Computed values

Task: estimate the DFT-PBEsol result for SrCaZr2O6 (P4/mmm).
Answer: electron effective mass 0.49 mₑ

Task: estimate the r²SCAN+D3(BJ)-ATM result for CH3N3O2Se (P-1) (remark: doubtful).
Answer: electron effective mass 3.44 mₑ

Q: What does HISS give for LiLa2FeO6 (R-3) (+0.75% [0001] uniaxial strain) (remark: not the ground state)?
A: The electron effective mass is 1.48 mₑ.

Task: estimate the DFT-r2SCAN result for Mg2CdZnO4 (P3m1) (+2.4% biaxial strain in (0001), no Poisson relaxation).
Answer: electron effective mass 0.29 mₑ

Task: estimate the DFT (LDA) result for Sr2TeSe2 (I4/mmm).
Answer: electron effective mass 0.29 mₑ

Q: What does TASK give for wurtzite zinc(II) sulfide (P6_3mc) (+1.2% shear deformation between [1-100] and [11-20])?
A: The electron effective mass is 0.24 mₑ.
In the lab, unstrained ZnS (P63mc) shows an electron mass of 0.28 m_e (experimental value quoted from Madelung's 1992 compilation).

Q: What does DFT-PBEsol give for Tl2SCl4Br2 (I4/mmm)?
A: The electron effective mass is 0.43 mₑ.

Task: estimate the PBEsol+D3 result for α-cristobalite silicon(IV) oxide (P4_12_12) (+1.5% shear deformation between [001] and [110]).
Answer: electron effective mass 0.60 mₑ
In experiments on SiO2 (amorphous), the electron mass is 0.5 m_e (film, tunnelling effective mass, thermally grown thin oxide, Fowler-Nordheim tunnelling).

Task: estimate the vdW-DF-cx result for CTe2 (carbon ditelluride) (P4_2/mnm).
Answer: electron effective mass 0.62 mₑ

Task: estimate the DFT-HSE06 result for Mg2TaN3 (C2/c).
Answer: electron effective mass 0.57 mₑ

Task: estimate the optB88-vdW result for Mg2CdZn2Se5 (I-4m2).
Answer: electron effective mass 0.14 mₑ

Q: What does DFT-PBEsol give for MgZn5Se2Te4 (P3m1) ((0001) biaxial strain, ε = -1.2%)?
A: The electron effective mass is 0.11 mₑ.

Q: What does DFT-HSE06 give for Rb2PbF2I4 (I4/mmm)?
A: The electron effective mass is 0.45 mₑ.

Task: estimate the DFT-HSE06 result for cubic potassium tantalum oxide ((110) biaxial strain, ε = -1%).
Answer: electron effective mass 0.40 mₑ
In experiments on KTaO3 (Pm-3m), the electron mass is 0.5 m_e (density-of-states, degenerate n-type, Schottky barrier tunnelling).

Q: What does r²SCAN+rVV10 give for BaPbZn2O2S2 (P3m1)?
A: The electron effective mass is 0.29 mₑ.

Q: What does PBEsol+D3(BJ) give for LuAgO2 (P6_3/mmc)?
A: The electron effective mass is 0.49 mₑ.

Task: estimate the mBJ result for ZrSn2O6 (P-31m).
Answer: electron effective mass 1.09 mₑ

Task: estimate the r²SCAN+rVV10 result for CH4N2Te (P2_12_12) (P = 0.5 GPa) (remark: doubtful).
Answer: electron effective mass 1.29 mₑ

Task: estimate the DFT-PBEsol result for V2MoO8 (Cmm2) (+1.5% [100] uniaxial strain).
Answer: electron effective mass 0.85 mₑ

Task: estimate the MGGAC result for YSb2O4Cl (P4/mmm).
Answer: electron effective mass 0.29 mₑ

Q: What does DFT-HSE06 give for Cs2SnCl2At2 (I4/mmm) (P = 0.5 GPa)?
A: The electron effective mass is 0.28 mₑ.

Q: What does DFT-PBEsol give for CdZnTe2 (Pna2_1) (-2.4% [001] uniaxial strain)?
A: The electron effective mass is 0.08 mₑ.

Q: What does LDA (VWN) give for Xe (P63/mmc)?
A: The electron effective mass is 0.44 mₑ.

Task: estimate the r²SCAN+rVV10 result for C8H4Cr2Se8P2 (Cmce).
Answer: electron effective mass 1.14 mₑ